Simulation summary

Crystal, Space group, System, Method, Calculated band-gap energy [eV], measured
wüstite (iron(II) oxide), -, -, vdW-DF-cx, 0.00, -
NiO, Fm-3m, on the r2SCAN+U structure, "PBEsol+DMFT at 600 K, paramagnetic", 4.40, band gap 4.3 eV (rocksalt (cubic))